Simulation summary

According to Stillinger-Weber (force field), Zn2SeTe (space group R3m) (+1% axial strain in the [0001] direction) has a volume per atom of 26 Å3/atom.

As measured, GaP (F-43m) has a volume of 20.24 Å³/atom (diffraction). According to PBE+D4, wurtzite GaP has a volume per atom of 20 Å3/atom.

At the PBE+U level, Ca4Ni9O17 (space group C2) shows a volume per atom of 11 Å3/atom.

According to DFT (PBEsol), Cd2SbBr (space group P3m1) has a volume per atom of 34 Å3/atom.

At the DFT (PBE) level, ErNi2Sn (space group P63/mmc) shows a volume per atom of 17 Å3/atom.

According to rigid-ion Morse (force field), MgZn2O3 (space group I-4m2) (-2.4% biaxial strain in the (001) plane) has a volume per atom of 12 Å3/atom.

According to DFT (PBE), CoNi3Si8 (space group Pm-3m) has a volume per atom of 13 Å3/atom.

At the DFT (r2SCAN) level, SnSiO4 (space group Pc) (under biaxial strain of +3% in the (001) plane) shows a volume per atom of 18 Å3/atom.

According to DFT (PBE), Li2FeCoP2 (space group P-4m2) (under biaxial strain of -0.5% in the (001) plane) has a volume per atom of 13 Å3/atom.

According to DFT (PBE), TiNbO4 (space group I-4m2) has a volume per atom of 13 Å3/atom.

At the EAM (force field) level, Ni2Al5 (space group I4/mmm) (+1.2% uniaxial strain along [110]) shows a volume per atom of 13 Å3/atom.

At the DFT (PBEsol) level, Sr2TiMnO6 (space group Fm-3m) (remark: not the ground state) shows a volume per atom of 11 Å3/atom.

At the DFT (PBEsol) level, Ni2GaBi (space group Pmc21) shows a volume per atom of 16 Å3/atom.

According to DFT (PBE), Ge5SiN8 (space group R-3m) has a volume per atom of 10 Å3/atom.

At the GFN1-xTB (tight binding) level, Si2GeSn (space group P-4m2) (under biaxial strain of -2.4% in the (001) plane) shows a volume per atom of 24 Å3/atom.

According to DFT (PBE), LaYAl2O6 (space group P4/mmm) has a volume per atom of 11 Å3/atom.

According to r2SCAN+rVV10, W3MoO8 (space group P-6m2) has a volume per atom of 11 Å3/atom.

At the MACE-MPA-0 (machine-learned potential) level, TlAsGe2N4 (space group I-4) shows a volume per atom of 14 Å3/atom.

According to DFT (PBE), Ga2AsBi (space group P3m1) has a volume per atom of 28 Å3/atom.

At the rev-vdW-DF2 level, Ge2InSbTe5 (space group P-3m1) (P-3m1 configuration, 0% heteroatomic pairs) shows a volume per atom of 30 Å3/atom.

According to PET-OMat-S (machine-learned potential), PtNiGeSi (space group Pmn21) (-3% uniaxial strain along [010]) has a volume per atom of 15 Å3/atom.

At the r2SCAN+rVV10 level, SnMoSe4 (space group P2/m) shows a volume per atom of 24 Å3/atom.

At the DFT (PBEsol) level, Cs3CuO (space group P63/mmc) shows a volume per atom of 36 Å3/atom.

According to MACE-MPA-0 (machine-learned potential), CdHgS2 (space group P3m1) has a volume per atom of 27 Å3/atom.

According to EAM (force field), Fe2CoPtNi4 (space group Pmm2) has a volume per atom of 11 Å3/atom.

According to DFT (PBEsol), SnSi7 (space group Pm) (under biaxial strain of -1% in the (001) plane) has a volume per atom of 21 Å3/atom.

At the DFT (PBE) level, HfTi3Si8 (space group Amm2) shows a volume per atom of 15 Å3/atom.

At the PBE+D3(BJ) level, CuBiCl4 (space group C2/m) shows a volume per atom of 25 Å3/atom.

According to DFT (LDA), Ta6AgAl (space group Pm-3) has a volume per atom of 17 Å3/atom.

Experiment gives AgAlS2 (P3m1) a volume of 18.14 Å³/atom (diffraction). At the PET-MAD-S 1.6 (machine-learned potential) level, AgAlS2 (space group R3m) shows a volume per atom of 18 Å3/atom.

According to DFT (r2SCAN), Cs2AgSbI6 (space group P4/mmm) has a volume per atom of 44 Å3/atom.

According to PET-MAD-S 1.6 (machine-learned potential), Pb4Cd4S7Se (space group Cm) has a volume per atom of 29 Å3/atom.